Relaxed structures from a DFT study of Pd on Sc's site in Sc2O3 (Ia-3)

They can include metastable forms and reference structures, such as a clean host or a free molecule. Learned potentials proposed many of the starting structures, and made any amorphous part.

A periodic cell (O48PdSc31, charge -1, atomic moments summing to 1.9 μB), relaxed in r2SCAN:
80
Lattice="0 0 -9.8336 0 9.8336 0 9.8336 0 0" pbc="T T T"
Sc 7.379 7.026 -9.832
Sc 2.45 7.729 -9.826
O 3.516 1.289 -8.895
O 6.303 3.626 -8.903
O 1.393 6.186 -8.901
O 8.359 8.498 -8.812
O 8.808 1.472 -8.502
O 0.94 3.518 -8.545
O 5.849 6.303 -8.544
O 4.005 8.444 -8.543
O 6.185 0.933 -8.441
O 3.63 3.983 -8.438
O 8.539 5.829 -8.448
O 1.334 8.808 -8.363
Sc 4.912 2.453 -7.735
Sc 9.822 7.382 -7.733
Sc 7.728 0.008 -7.385
Sc 2.101 4.915 -7.381
Sc 7.019 4.91 -7.383
Sc 2.806 9.828 -7.384
Sc 9.828 2.452 -7.028
Sc 4.924 7.381 -7.024
O 1.289 0.94 -6.319
O 8.54 3.983 -6.307
O 3.628 5.855 -6.314
O 6.207 8.899 -6.305
O 3.982 1.395 -6.206
O 5.852 3.522 -6.208
O 0.931 6.304 -6.21
O 8.898 8.438 -6.189
O 1.396 3.632 -5.853
O 6.311 6.205 -5.855
O 3.529 8.54 -5.854
O 8.443 1.293 -5.831
Sc 4.915 -0.001 -4.919
Sc 9.832 0 -4.92
Sc 2.453 2.101 -4.923
Sc 7.381 2.813 -4.912
Sc 4.915 4.916 -4.919
Sc 9.832 4.916 -4.92
Sc 2.45 7.021 -4.926
Sc 7.379 7.731 -4.917
O 6.301 1.293 -3.985
O 3.519 3.629 -3.984
O 8.435 6.201 -3.984
O 1.388 8.541 -4.008
O 0.934 1.394 -3.65
O 8.9 3.529 -3.628
O 3.979 6.311 -3.631
O 5.85 8.437 -3.633
O 3.624 0.934 -3.533
O 6.203 3.978 -3.524
O 1.29 5.85 -3.532
O 8.542 8.893 -3.52
Sc 4.907 2.453 -2.815
Sc 0.004 7.38 -2.809
Sc 7.026 0.006 -2.455
Sc 2.812 4.924 -2.455
Sc 7.729 4.917 -2.457
Sc 2.103 9.824 -2.453
Sc 0.009 2.451 -2.106
Sc 4.917 7.38 -2.104
O 8.498 1.026 -1.476
O 1.292 4.004 -1.392
O 6.201 5.85 -1.399
O 3.647 8.901 -1.396
O 5.826 1.389 -1.297
O 3.981 3.53 -1.295
O 8.89 6.314 -1.293
O 1.023 8.362 -1.336
O 1.473 1.335 -1.027
O 8.437 3.647 -0.937
O 3.529 6.208 -0.935
O 6.316 8.543 -0.944
Pd -0.001 0 -0.003
Sc 4.916 0 -0.002
Sc 7.381 2.103 -0.013
Sc 2.452 2.808 -0.006
Sc -0.001 4.916 -0.003
Sc 4.915 4.916 -0.003

A periodic cell (O48PdSc31, charge +1), relaxed in r2SCAN:
80
Lattice="0 0 -9.8336 0 9.8336 0 9.8336 0 0" pbc="T T T"
Sc 7.354 2.1 -9.824
Sc 2.456 2.817 -9.801
Sc 9.823 4.917 -9.832
O 3.527 1.297 -8.899
O 6.308 3.632 -8.894
O 1.386 6.224 -8.892
O 8.491 8.58 -8.95
O 8.941 1.332 -8.58
O 5.846 6.326 -8.552
O 0.924 3.538 -8.536
O 3.938 8.445 -8.543
O 1.243 8.95 -8.501
O 6.214 0.941 -8.436
O 3.616 3.982 -8.436
O 8.532 5.889 -8.444
Sc 4.918 2.468 -7.723
Sc 9.832 7.364 -7.735
Sc 2.806 0.032 -7.369
Sc 2.102 4.93 -7.366
Sc 7.014 4.93 -7.374
Sc 7.726 9.826 -7.362
Sc 0.02 2.466 -7.018
Sc 4.896 7.376 -7.024
O 1.286 0.934 -6.298
O 8.543 3.98 -6.323
O 3.616 5.862 -6.303
O 6.195 8.896 -6.317
O 3.97 1.396 -6.208
O 5.848 3.531 -6.208
O 0.928 6.32 -6.203
O 8.884 8.438 -6.221
O 8.434 1.293 -5.886
O 1.385 3.627 -5.853
O 6.296 6.21 -5.858
O 3.5 8.555 -5.855
Sc 4.907 0.002 -4.916
Sc 9.823 0.002 -4.917
Sc 2.457 2.112 -4.907
Sc 7.364 2.811 -4.928
Sc 4.907 4.919 -4.915
Sc 9.824 4.918 -4.916
Sc 2.45 7.027 -4.905
Sc 7.357 7.726 -4.926
O 6.314 1.284 -3.977
O 3.518 3.627 -3.976
O 8.429 6.21 -3.979
O 1.379 8.545 -3.946
O 0.93 1.398 -3.611
O 8.886 3.516 -3.628
O 3.965 6.306 -3.625
O 5.844 8.441 -3.624
O 3.619 0.941 -3.515
O 6.198 3.975 -3.528
O 1.27 5.857 -3.509
O 8.529 8.902 -3.535
Sc 4.916 2.462 -2.809
Sc 9.793 7.371 -2.812
Sc 2.089 0.01 -2.469
Sc 2.8 4.907 -2.459
Sc 7.713 4.907 -2.467
Sc 7.009 9.805 -2.464
Sc 9.816 2.472 -2.097
Sc 4.896 7.368 -2.11
O 1.282 3.948 -1.388
O 6.198 5.854 -1.396
O 3.603 8.896 -1.395
O 8.57 0.887 -1.334
O 5.876 1.392 -1.29
O 3.968 3.511 -1.28
O 8.89 6.298 -1.295
O 0.875 8.504 -1.253
O 1.323 1.256 -0.882
O 8.427 3.613 -0.939
O 3.505 6.206 -0.939
O 6.288 8.54 -0.934
Sc 4.908 0.002 0.001
Pd 9.825 0.001 0
Sc 4.906 4.919 0.001
Sc 7.358 7.02 -0.032
Sc 2.461 7.737 -0.007

A periodic cell (O48PdSc31, charge +3), relaxed in r2SCAN with forces of up to 0.11 eV/Å left:
80
Lattice="0 0 -9.8336 0 9.8336 0 9.8336 0 0" pbc="T T T"
Sc 7.357 2.109 -9.831
Sc 2.469 2.817 -9.801
O 8.5 8.595 -8.973
O 3.528 1.294 -8.897
O 6.32 3.628 -8.894
O 1.395 6.224 -8.895
O 8.966 1.334 -8.596
O 5.857 6.322 -8.559
O 0.936 3.531 -8.54
O 3.94 8.443 -8.548
O 1.234 8.968 -8.504
O 6.223 0.938 -8.439
O 3.626 3.979 -8.434
O 8.544 5.895 -8.446
Sc 4.93 2.47 -7.719
Sc 0.004 7.359 -7.726
Sc 2.813 0.029 -7.368
Sc 2.115 4.932 -7.366
Sc 7.033 4.928 -7.376
Sc 7.723 9.829 -7.363
Sc 0.031 2.47 -7.018
Sc 4.906 7.373 -7.038
O 1.294 0.937 -6.306
O 8.554 3.975 -6.326
O 3.629 5.858 -6.313
O 6.204 8.892 -6.323
O 3.976 1.397 -6.211
O 5.856 3.523 -6.206
O 0.939 6.321 -6.207
O 8.893 8.436 -6.228
O 8.441 1.288 -5.897
O 1.399 3.626 -5.859
O 6.31 6.204 -5.86
O 3.509 8.554 -5.863
Sc -0.001 0 -4.92
Sc 4.915 0 -4.919
Sc 2.469 2.115 -4.906
Sc 7.372 2.799 -4.931
Sc -0.001 4.916 -4.919
Sc 4.915 4.916 -4.919
Sc 2.459 7.034 -4.908
Sc 7.363 7.717 -4.934
O 6.322 1.279 -3.976
O 3.52 3.629 -3.979
O 8.432 6.206 -3.979
O 1.389 8.545 -3.941
O 0.938 1.396 -3.61
O 8.892 3.511 -3.632
O 3.975 6.31 -3.633
O 5.856 8.435 -3.629
O 3.628 0.941 -3.515
O 6.203 3.975 -3.525
O 1.277 5.859 -3.512
O 8.539 8.896 -3.533
Sc 4.925 2.461 -2.802
Sc 9.8 7.363 -2.818
Sc 2.109 0.004 -2.476
Sc 2.799 4.905 -2.463
Sc 7.716 4.9 -2.472
Sc 7.019 9.802 -2.472
Sc 9.827 2.474 -2.112
Sc 4.9 7.364 -2.12
O 1.287 3.937 -1.392
O 6.206 5.855 -1.404
O 3.608 8.896 -1.399
O 8.595 0.867 -1.336
O 5.893 1.39 -1.292
O 3.973 3.509 -1.28
O 8.894 6.301 -1.298
O 0.864 8.502 -1.24
O 1.333 1.238 -0.866
O 8.435 3.607 -0.942
O 3.51 6.206 -0.944
O 6.304 8.537 -0.942
Sc 4.916 -0.001 -0.003
Pd 9.83 0.003 -0.002
Sc 4.915 4.916 -0.004
Sc 9.832 4.916 -0.002
Sc 7.363 7.016 -0.035
Sc 2.474 7.724 -0.006

A periodic cell (O48PdSc31, charge -3), relaxed in r2SCAN:
80
Lattice="0 0 -9.8336 0 9.8336 0 9.8336 0 0" pbc="T T T"
Sc 4.912 0.023 -9.829
Sc 7.402 2.122 -9.832
Sc 0.009 4.925 -9.832
Sc 4.949 4.928 -9.828
Sc 2.501 7.697 -9.734
O 3.522 1.31 -8.862
O 6.308 3.634 -8.887
O 1.413 6.154 -8.878
O 8.295 8.473 -8.739
O 8.749 1.56 -8.467
O 0.964 3.519 -8.54
O 8.549 5.812 -8.451
O 5.866 6.308 -8.533
O 4.076 8.475 -8.509
O 6.174 0.95 -8.436
O 3.658 4.003 -8.417
O 1.417 8.73 -8.27
Sc 4.918 2.459 -7.715
Sc 9.825 7.431 -7.749
Sc 7.756 0.043 -7.425
Sc 2.103 4.912 -7.368
Sc 7.034 4.914 -7.384
Sc 2.801 9.827 -7.376
Sc 9.811 2.459 -7.046
Sc 4.949 7.395 -7.01
O 1.293 0.969 -6.329
O 8.538 3.997 -6.285
O 3.631 5.864 -6.304
O 6.216 8.92 -6.299
O 3.99 1.412 -6.185
O 5.859 3.528 -6.189
O 0.922 6.303 -6.21
O 8.916 8.456 -6.197
O 6.311 6.201 -5.853
O 8.448 1.314 -5.808
O 1.399 3.642 -5.842
O 3.543 8.545 -5.838
Sc 4.912 0.008 -4.909
Sc 9.83 0.02 -4.931
Sc 2.445 2.105 -4.909
Sc 7.392 2.815 -4.884
Sc 0.004 4.928 -4.909
Sc 4.916 4.922 -4.907
Sc 2.43 7.03 -4.932
Sc 7.382 7.751 -4.948
O 6.278 1.305 -3.984
O 3.513 3.642 -3.969
O 8.424 6.212 -3.987
O 1.354 8.544 -4.04
O 0.928 1.417 -3.681
O 8.916 3.543 -3.612
O 1.296 5.849 -3.555
O 3.975 6.324 -3.623
O 5.83 8.432 -3.635
O 8.473 8.93 -3.636
O 3.609 0.919 -3.536
O 6.199 3.98 -3.51
Sc 4.884 2.44 -2.803
Sc 9.79 7.427 -2.812
Sc 7.017 9.823 -2.451
Sc 7.748 4.91 -2.44
Sc 2.806 4.964 -2.437
Sc 2.077 9.776 -2.402
Sc 0.07 2.422 -2.088
Sc 4.919 7.391 -2.087
O 8.384 1.181 -1.573
O 1.304 4.055 -1.377
O 6.215 5.86 -1.401
O 1.259 8.028 -1.386
O 3.678 8.912 -1.367
O 5.786 1.392 -1.289
O 4.005 3.57 -1.292
O 8.889 6.284 -1.3
O 1.652 1.431 -1.121
Pd 9.578 9.406 -0.971
O 8.456 3.67 -0.913
O 3.578 6.205 -0.904
O 6.294 8.547 -0.939
Sc 2.476 2.828 -0.01
Sc 7.421 7.064 -0.003

A periodic cell (O48PdSc31, charge -2, atomic moments summing to 1 μB), relaxed in r2SCAN with forces of up to 0.12 eV/Å left:
80
Lattice="0 0 -9.8336 0 9.8336 0 9.8336 0 0" pbc="T T T"
Sc 7.386 7.04 -9.83
Sc 2.455 7.708 -9.831
O 3.502 1.288 -8.892
O 6.272 3.635 -8.908
O 1.391 6.174 -8.902
O 8.32 8.514 -8.787
O 0.94 3.517 -8.543
O 8.537 5.829 -8.451
O 5.85 6.302 -8.544
O 4.023 8.445 -8.541
O 6.14 0.922 -8.442
O 8.606 1.707 -8.352
O 3.621 3.983 -8.441
O 1.353 8.783 -8.361
Sc 4.899 2.45 -7.738
Sc 9.815 7.408 -7.745
Sc 7.727 0.062 -7.398
Sc 2.095 4.914 -7.387
Sc 7.017 4.901 -7.391
Sc 2.796 9.821 -7.394
Sc 9.809 2.474 -7.005
Sc 4.936 7.393 -7.027
O 1.285 0.945 -6.325
O 8.527 4.01 -6.277
O 3.632 5.854 -6.324
O 6.213 8.915 -6.303
O 3.976 1.398 -6.203
O 5.847 3.521 -6.209
O 0.923 6.308 -6.223
O 8.897 8.449 -6.194
O 6.311 6.207 -5.858
O 3.538 8.537 -5.859
O 8.446 1.298 -5.765
O 1.404 3.644 -5.841
Sc 4.912 0 -4.921
Sc 9.83 0 -4.922
Sc 2.443 2.094 -4.918
Sc 7.379 2.818 -4.896
Sc 4.913 4.918 -4.92
Sc 9.831 4.917 -4.92
Sc 2.449 7.017 -4.944
Sc 7.384 7.742 -4.925
O 1.382 8.537 -4.072
O 6.287 1.297 -3.983
O 3.515 3.628 -3.985
O 8.423 6.192 -3.999
O 0.931 1.384 -3.648
O 8.904 3.527 -3.617
O 1.3 5.827 -3.563
O 3.98 6.312 -3.635
O 5.851 8.435 -3.64
O 3.613 0.92 -3.538
O 6.196 3.981 -3.518
O 8.543 8.889 -3.516
Sc 4.889 2.443 -2.817
Sc 0.019 7.36 -2.832
Sc 7.029 0.012 -2.45
Sc 2.81 4.932 -2.452
Sc 7.732 4.92 -2.456
Sc 2.099 9.773 -2.444
Sc 0.011 2.425 -2.095
Sc 4.926 7.383 -2.106
O 8.471 1.05 -1.481
O 1.21 8.139 -1.482
O 1.289 4.004 -1.391
O 6.205 5.85 -1.4
O 3.684 8.909 -1.399
O 5.801 1.387 -1.304
O 3.973 3.53 -1.297
O 8.885 6.316 -1.298
O 1.501 1.318 -1.051
O 6.324 8.544 -0.952
O 8.434 3.66 -0.939
O 3.55 6.2 -0.936
Sc 4.913 0 -0.004
Sc 7.37 2.126 -0.012
Sc 2.438 2.792 -0.011
Sc 4.911 4.917 -0.006
Sc 9.83 4.916 -0.004
Pd 9.823 9.831 -0.004

A periodic cell (O48PdSc31, atomic moments summing to 0.9 μB), relaxed in r2SCAN:
80
Lattice="0 0 -9.8336 0 9.8336 0 9.8336 0 0" pbc="T T T"
Sc 2.443 2.807 -9.814
Sc 2.457 7.736 -9.801
O 3.515 1.29 -8.895
O 6.303 3.628 -8.901
O 1.393 6.183 -8.898
O 8.481 8.558 -8.917
O 8.906 1.365 -8.591
O 0.926 3.523 -8.539
O 5.85 6.316 -8.548
O 3.999 8.445 -8.54
O 6.213 0.942 -8.446
O 3.618 3.976 -8.437
O 8.531 5.869 -8.447
O 1.35 8.802 -8.338
Sc 4.916 2.458 -7.729
Sc 0.015 7.366 -7.72
Sc 2.813 0 -7.365
Sc 2.102 4.916 -7.37
Sc 7.016 4.922 -7.383
Sc 7.735 9.827 -7.386
Sc 0.011 2.453 -7.029
Sc 4.912 7.377 -7.019
O 1.285 0.938 -6.302
O 8.541 3.976 -6.323
O 3.619 5.857 -6.305
O 6.203 8.9 -6.319
O 3.98 1.401 -6.198
O 5.848 3.529 -6.209
O 0.933 6.303 -6.196
O 8.887 8.437 -6.209
O 8.433 1.292 -5.88
O 1.382 3.623 -5.854
O 6.303 6.206 -5.854
O 3.519 8.543 -5.843
Sc 4.907 0.001 -4.916
Sc 9.824 0.002 -4.917
Sc 2.452 2.105 -4.912
Sc 7.365 2.812 -4.924
Sc 4.907 4.918 -4.915
Sc 9.824 4.918 -4.917
Sc 2.449 7.025 -4.907
Sc 7.363 7.732 -4.921
O 6.294 1.294 -3.99
O 3.509 3.631 -3.978
O 8.432 6.214 -3.978
O 1.38 8.546 -3.953
O 0.928 1.399 -3.623
O 8.882 3.533 -3.636
O 3.966 6.308 -3.623
O 5.835 8.435 -3.634
O 3.611 0.938 -3.513
O 6.195 3.979 -3.526
O 1.272 5.86 -3.51
O 8.529 8.898 -3.53
Sc 4.901 2.461 -2.813
Sc 9.804 7.383 -2.803
Sc 7.002 0.004 -2.468
Sc 7.712 4.921 -2.462
Sc 2.079 0.009 -2.446
Sc 2.799 4.916 -2.448
Sc 9.8 2.471 -2.112
Sc 4.897 7.379 -2.104
O 8.464 1.035 -1.494
O 1.283 3.968 -1.386
O 6.196 5.861 -1.395
O 3.602 8.896 -1.385
O 5.816 1.392 -1.293
O 3.963 3.521 -1.284
O 8.887 6.313 -1.293
O 0.907 8.473 -1.242
O 1.334 1.279 -0.916
O 8.421 3.654 -0.934
O 3.511 6.21 -0.93
O 6.299 8.547 -0.938
Sc 4.907 0.002 0.001
Pd 9.824 0.002 0
Sc 7.357 2.101 -0.032
Sc 4.906 4.918 0.001
Sc 9.824 4.918 0.001
Sc 7.371 7.03 -0.018

A periodic cell (O48PdSc31, charge +2, atomic moments summing to 0.9 μB), relaxed in r2SCAN:
80
Lattice="0 0 -9.8336 0 9.8336 0 9.8336 0 0" pbc="T T T"
Sc 2.46 2.818 -9.805
O 8.494 8.59 -8.969
O 3.523 1.295 -8.904
O 6.31 3.629 -8.898
O 1.388 6.224 -8.898
O 8.954 1.33 -8.594
O 5.848 6.323 -8.56
O 0.925 3.533 -8.543
O 3.934 8.444 -8.55
O 1.236 8.962 -8.508
O 6.216 0.939 -8.442
O 3.616 3.98 -8.441
O 8.535 5.893 -8.45
Sc 4.921 2.468 -7.726
Sc 9.832 7.359 -7.735
Sc 2.808 0.031 -7.37
Sc 2.104 4.93 -7.369
Sc 7.02 4.929 -7.378
Sc 7.72 9.828 -7.364
Sc 0.024 2.469 -7.02
Sc 4.897 7.374 -7.035
O 1.286 0.933 -6.305
O 8.544 3.976 -6.329
O 3.618 5.859 -6.313
O 6.196 8.894 -6.324
O 3.971 1.395 -6.214
O 5.848 3.527 -6.212
O 0.93 6.319 -6.21
O 8.886 8.436 -6.231
O 8.434 1.29 -5.897
O 1.388 3.625 -5.86
O 6.298 6.208 -5.863
O 3.502 8.553 -5.863
Sc 4.908 -0.001 -4.921
Sc 9.824 -0.001 -4.922
Sc 2.461 2.112 -4.909
Sc 7.363 2.805 -4.933
Sc 4.907 4.916 -4.922
Sc 9.823 4.916 -4.922
Sc 2.452 7.028 -4.91
Sc 7.357 7.721 -4.936
O 6.314 1.28 -3.981
O 3.516 3.626 -3.981
O 8.426 6.207 -3.984
O 1.38 8.544 -3.948
O 0.931 1.396 -3.613
O 8.886 3.513 -3.634
O 3.967 6.306 -3.633
O 5.847 8.437 -3.63
O 3.619 0.939 -3.519
O 6.197 3.974 -3.531
O 1.27 5.856 -3.516
O 8.53 8.898 -3.538
Sc 4.918 2.46 -2.81
Sc 9.793 7.363 -2.822
Sc 2.096 0.005 -2.48
Sc 2.796 4.905 -2.466
Sc 7.711 4.901 -2.475
Sc 7.009 9.802 -2.474
Sc 9.818 2.474 -2.11
Sc 4.893 7.364 -2.12
O 1.28 3.94 -1.395
O 6.199 5.854 -1.403
O 3.601 8.895 -1.4
O 8.58 0.873 -1.335
O 5.882 1.39 -1.295
O 3.967 3.51 -1.284
O 8.889 6.298 -1.301
O 0.862 8.499 -1.251
O 1.323 1.243 -0.875
O 8.428 3.608 -0.945
O 3.505 6.205 -0.945
O 6.293 8.537 -0.941
Sc 4.907 0 -0.005
Pd 9.825 0 -0.005
Sc 7.348 2.105 0.001
Sc 4.907 4.916 -0.006
Sc 9.824 4.916 -0.005
Sc 7.355 7.015 -0.039
Sc 2.466 7.729 -0.011

A periodic cell (O48PdSc31, charge -1), relaxed in r2SCAN:
80
Lattice="0 0 -9.8336 0 9.8336 0 9.8336 0 0" pbc="T T T"
Sc 4.925 0.011 -9.815
Sc 4.906 4.935 -9.827
Sc 7.367 7.029 -9.828
Sc 2.462 7.75 -9.81
O 3.762 1.495 -9.228
O 6.299 3.631 -8.903
O 1.381 6.211 -8.898
O 8.439 8.543 -8.898
O 8.899 1.402 -8.559
O 0.92 3.54 -8.554
O 5.83 6.34 -8.543
O 3.908 8.527 -8.468
O 6.238 0.931 -8.436
O 3.609 4.014 -8.446
O 8.524 5.843 -8.441
O 1.221 8.864 -8.448
Sc 4.884 2.421 -7.777
Sc 9.818 7.357 -7.712
Pd 2.592 -0.001 -7.377
Sc 7.743 0 -7.378
Sc 2.093 4.917 -7.377
Sc 6.99 4.917 -7.378
Sc 9.818 2.477 -7.045
Sc 4.882 7.413 -6.974
O 1.222 0.969 -6.308
O 3.91 1.308 -6.285
O 8.524 3.991 -6.313
O 3.609 5.819 -6.31
O 6.24 8.901 -6.319
O 5.831 3.497 -6.211
O 0.919 6.295 -6.202
O 8.899 8.432 -6.196
O 8.44 1.291 -5.858
O 1.38 3.621 -5.858
O 6.3 6.201 -5.852
O 3.759 8.342 -5.526
Sc 2.462 2.084 -4.945
Sc 7.365 2.804 -4.927
Sc 4.906 4.899 -4.928
Sc 9.829 4.91 -4.914
Sc 2.472 6.996 -4.895
Sc 7.372 7.72 -4.913
Sc 0.002 9.817 -4.912
Sc 4.927 9.822 -4.941
O 6.324 1.295 -3.976
O 3.518 3.607 -4.005
O 8.438 6.202 -3.975
O 1.388 8.54 -3.971
O 0.946 1.389 -3.637
O 8.887 3.518 -3.634
O 3.995 6.253 -3.592
O 5.9 8.441 -3.61
O 3.636 0.949 -3.535
O 6.206 3.978 -3.53
O 1.278 5.845 -3.511
O 8.558 8.891 -3.523
Sc 4.924 2.455 -2.805
Sc 0.004 7.375 -2.804
Sc 2.124 0.002 -2.462
Sc 7.032 0 -2.46
Sc 2.819 4.916 -2.462
Sc 7.718 4.918 -2.46
Sc 0.005 2.46 -2.119
Sc 4.924 7.379 -2.116
O 8.559 0.944 -1.4
O 1.278 3.989 -1.41
O 6.205 5.857 -1.39
O 3.634 8.886 -1.386
O 5.9 1.394 -1.311
O 3.995 3.583 -1.329
O 8.889 6.315 -1.288
O 0.946 8.445 -1.286
O 1.386 1.293 -0.951
O 8.438 3.631 -0.948
O 3.516 6.227 -0.919
O 6.324 8.539 -0.944
Sc -0.001 0.017 -0.008
Sc 7.373 2.113 -0.008
Sc 2.471 2.835 -0.027
Sc 9.828 4.923 -0.007

A periodic cell (O48PdSc31, charge +1), relaxed in r2SCAN:
80
Lattice="0 0 -9.8336 0 9.8336 0 9.8336 0 0" pbc="T T T"
Sc 0.029 0.036 -9.832
Sc 7.386 7.038 -9.825
O 3.428 1.284 -8.899
O 6.316 3.639 -8.896
O 1.399 6.219 -8.893
O 8.504 8.553 -8.893
O 8.906 1.397 -8.543
O 0.93 3.545 -8.547
O 5.83 6.34 -8.54
O 4.016 8.538 -8.476
O 6.211 0.948 -8.448
O 3.63 3.976 -8.445
O 8.54 5.868 -8.428
O 1.397 8.901 -8.406
Sc 4.931 2.47 -7.752
Sc 0.022 7.362 -7.709
Sc 2.113 4.916 -7.373
Sc 7.028 4.917 -7.374
Pd 2.867 9.832 -7.376
Sc 7.743 9.831 -7.374
Sc 0.021 2.468 -7.04
Sc 4.93 7.362 -6.997
O 1.4 0.93 -6.345
O 4.019 1.286 -6.276
O 8.54 3.964 -6.321
O 3.63 5.857 -6.301
O 6.211 8.88 -6.3
O 5.83 3.49 -6.209
O 0.93 6.288 -6.199
O 8.907 8.431 -6.205
O 8.503 1.276 -5.856
O 1.399 3.612 -5.853
O 6.315 6.193 -5.851
O 3.432 8.544 -5.847
Sc 2.469 2.097 -4.908
Sc 7.386 2.792 -4.925
Sc 4.92 4.91 -4.91
Sc 9.828 4.899 -4.913
Sc 2.428 6.992 -4.9
Sc 7.395 7.714 -4.913
Sc 0.027 9.794 -4.917
Sc 4.941 9.796 -4.896
O 6.316 1.271 -3.991
O 3.531 3.619 -3.986
O 8.448 6.2 -3.971
O 1.398 8.527 -3.946
O 0.954 1.392 -3.66
O 8.891 3.511 -3.635
O 3.978 6.309 -3.626
O 5.869 8.426 -3.62
O 3.643 0.932 -3.541
O 6.213 3.968 -3.531
O 1.281 5.837 -3.514
O 8.562 8.899 -3.529
Sc 4.926 2.461 -2.814
Sc 0.003 7.366 -2.792
Sc 2.122 -0.001 -2.457
Sc 7.044 0 -2.457
Sc 2.818 4.914 -2.457
Sc 7.723 4.914 -2.458
Sc 0.001 2.463 -2.122
Sc 4.926 7.368 -2.101
O 8.561 0.934 -1.385
O 1.281 3.99 -1.399
O 6.213 5.86 -1.385
O 3.644 8.9 -1.374
O 5.867 1.406 -1.292
O 3.978 3.518 -1.288
O 8.89 6.317 -1.28
O 0.954 8.441 -1.256
O 1.398 1.304 -0.968
O 8.447 3.63 -0.944
O 3.531 6.212 -0.93
O 6.315 8.56 -0.922
Sc 4.942 0.031 -0.018
Sc 7.394 2.117 0
Sc 2.428 2.84 -0.012
Sc 4.919 4.92 -0.004
Sc 9.828 4.931 -0.003
Sc 2.469 7.733 -0.008

A periodic cell (O48PdSc31, charge +3), relaxed in r2SCAN with forces of up to 0.12 eV/Å left:
80
Lattice="0 0 -9.8336 0 9.8336 0 9.8336 0 0" pbc="T T T"
Sc 7.376 7.046 -9.829
O 3.474 1.278 -8.913
O 6.306 3.643 -8.904
O 8.53 8.549 -8.868
O 1.383 6.371 -8.823
O 8.857 1.426 -8.592
O 0.925 3.6 -8.579
O 6.199 0.949 -8.453
O 3.622 3.978 -8.46
O 5.826 6.339 -8.542
O 4.009 8.485 -8.517
O 8.521 5.841 -8.428
O 1.117 9.333 -7.89
Sc 4.942 2.491 -7.766
Sc 9.73 7.273 -7.629
Pd 3.095 -0.001 -7.378
Sc 7.722 0 -7.376
Sc 2.121 4.917 -7.377
Sc 6.994 4.915 -7.377
Sc 9.728 2.563 -7.123
Sc 4.941 7.341 -6.985
O 1.131 0.5 -6.867
O 8.52 3.992 -6.319
O 3.622 5.855 -6.293
O 6.199 8.883 -6.3
O 4 1.347 -6.236
O 5.823 3.493 -6.208
O 0.924 6.233 -6.173
O 8.856 8.408 -6.159
O 8.533 1.283 -5.882
O 1.382 3.463 -5.931
O 6.307 6.188 -5.847
O 3.473 8.555 -5.843
Sc 7.375 2.785 -4.923
Sc 0.002 4.873 -4.884
Sc 4.927 4.92 -4.912
Sc 2.429 6.996 -4.897
Sc 7.375 7.68 -4.895
Sc 4.965 9.795 -4.875
Sc 2.536 2.165 -4.839
Sc 9.766 9.753 -4.84
O 6.332 1.268 -3.991
O 3.523 3.629 -3.975
O 8.47 6.186 -3.964
O 1.385 8.529 -3.932
O 0.982 1.381 -3.743
O 8.881 3.497 -3.643
O 3.978 6.31 -3.629
O 5.873 8.43 -3.62
O 3.664 0.949 -3.521
O 6.211 3.968 -3.533
O 1.29 5.832 -3.511
O 8.555 8.872 -3.491
Sc 4.95 2.467 -2.793
Sc 0.015 7.344 -2.767
Sc 2.14 0.001 -2.46
Sc 7.032 0 -2.459
Sc 2.817 4.915 -2.459
Sc 7.716 4.916 -2.458
Sc 0.015 2.49 -2.15
Sc 4.95 7.366 -2.125
O 8.556 0.962 -1.428
O 1.289 4.002 -1.405
O 6.21 5.865 -1.385
O 3.663 8.886 -1.397
O 5.873 1.405 -1.297
O 3.978 3.522 -1.288
O 8.882 6.334 -1.275
O 0.984 8.451 -1.174
O 1.382 1.303 -0.986
O 8.47 3.647 -0.953
O 3.522 6.205 -0.944
O 6.333 8.564 -0.927
Sc 9.765 0.079 -0.076
Sc 2.539 7.67 -0.076
Sc 4.965 0.038 -0.044
Sc 7.376 2.153 -0.023
Sc 2.428 2.836 -0.024
Sc 4.928 4.914 -0.006
Sc 0.001 4.96 -0.032
